DFT results

FeNiSn2 in P6/mmm (at 6 GPa) was studied in PW91, where its N(E) within ~0.4 eV of E$_F$ equals 0.674 states/eV per atom, its spin polarization near the Fermi level equals -16.79 % and its maximum site-projected spin moment equals 1.854 Bohr magnetons.
Within rev-vdW-DF2, orthorhombic germanium(II) sulfide in Pnma (under uniaxial strain of +1% in the [001] direction) is found to have a V/N of 21 Å^3/atom. In experiments on unstrained GeS (Pnma), the volume is 20.48 Å³/atom (diffraction).
orthorhombic Li$_2$SiO$_3$ (dilithium metasilicate) in Cmc2$_1$ (-2.4% biaxial strain parallel to (100)) was studied in HSE06@PBE, where its calculated band gap E$_g$ equals 7.5 eV.
Within DFT (r2SCAN), rhombohedral AlInO$_3$ in R32 (remark: doubtful) is found to have a directionally averaged hole effective mass (harmonic mean) of 1.749 m0.
Mg2CdZnO4 in Pm was studied in AM05, where its effective mass of electrons equals 0.24 m0.
Within PBEsol+SOC, GaVC2 in P63mc is found to have a calculated band gap E$_g$ of 0.3 eV.
orthorhombic AsNb$_3$P$_2$ in Imm2 (under uniaxial strain of +2% in the [100] direction) was studied in PET-OMat-S (machine-learned potential), where its strain energy equals 3.888 meV/atom and its uniaxial stress σ (positive in tension) equals 3.761 GPa.
Within PET-OMat-S (machine-learned potential), monoclinic Mo$_3$N$_4$Nb in P2/m (under uniaxial strain of -1% in the [001] direction) is found to have a V/N of 10 Å^3/atom.
tetragonal FeMnNi$_6$ in P4/mmm was studied in MEAM (force field), where its V/N equals 11 Å^3/atom.
Within DFT (PBE), orthorhombic AgCu$_5$Sn$_2$ in Pmm2 is found to have an electronic DOS g(E$_F$) of 0.256 states/eV per atom.
Within rev-vdW-DF2, VReS₄ in P6̄m2, #187 is found to have a V/N of 17 Å^3/atom.
Within SevenNet-l3i5 (machine-learned potential), cubic GeNi$_2$Ru in Fm$\bar{3}$m is found to have a formation enthalpy of 0.1 eV atom⁻¹.
beta-MoSi2 in P6222 (+3% biaxial strain in the (0001) plane, other dimensions held) was studied in DFT (PBE), where its minimum optical phonon frequency ω$_{min}$ at the Γ point (imaginary modes negative) equals 184.3 1/cm.
rhombohedral Co$_2$Ni$_3$Si$_{10}$ in R$\bar{3}$m (+1.6% biaxial strain parallel to (0001)) was studied in MACE-MPA-0 (machine-learned potential), where its strain energy equals 6.149 meV/atom and its ⟨σ$_∥$⟩ (tension positive) equals 4.501 GPa.
MnFePt6 in P4/mmm was studied in SevenNet-l3i5 (machine-learned potential), where its V/N equals 15 Å^3/atom.
Within DFT (r2SCAN), tetragonal CdCu$_2$O$_6$Sn$_3$ in P4mm is found to have a net spin moment of 0.0 Bohr magnetons per atom.